With DFT-r2SCAN, we obtain for half-Heusler YAuSn an average volume per atom of 25.1 Å^3/atom. Experiment gives YAuSn (P63mc) a volume of 22.87 Å³/atom (diffraction).
With r2SCAN+D4, we obtain for In6Se3Te2S [Cm] an average volume per atom of 31.6 Å^3/atom.